Simulation summary

FeSi-type AuBe; SG4; calculated band gap 0.00 eV; vs measured: band gap 0 eV (a metal, no gap)
monoclinic MgCd2Ge3As6 in C2, monoclinic; HSE06; calculated band gap 0.00 eV
cubic MnCo in Pm-3m, cubic; HSE06; calculated band gap 0.00 eV
BaAuZn2 in R-3m; HSE06; calculated band gap 0.00 eV